First-principles data

| Crystal | Space group | Method | Volume [Å³/atom] | measured |
|---|---|---|---|---|
| Y6Cu5Ga | Cmmm | r²SCAN | 21 | - |
| Fe3Pd | P4/mmm | r²SCAN | 13 | Fe3Pd (Pm-3m): volume 13.91 Å³/atom (diffraction) |
| Ca(SeH)I | P6_3mc | r²SCAN+rVV10 | 29 | - |
| Pb2GeSbS5 | Cmc2_1 | r²SCAN+rVV10 | 24 | - |